O1-CoO2: theory against experiment

Lattice constant c
- expt.: 4.29 Å (powder, in situ X-ray diffraction)
- expt.: 4.238 Å (X-ray powder diffraction)
- calculated, r2SCAN+D3(BJ): 4.276 Å
- calculated, PBE+D3(BJ): 4.34 Å
- calculated, rev-vdW-DF2: 4.183 Å

Lattice constant a
- expt.: 2.822 Å (powder, in situ X-ray diffraction)
- calculated, r2SCAN+D3(BJ): 2.782 Å
- calculated, rev-vdW-DF2: 2.806 Å
- calculated, PBE+D3(BJ): 2.815 Å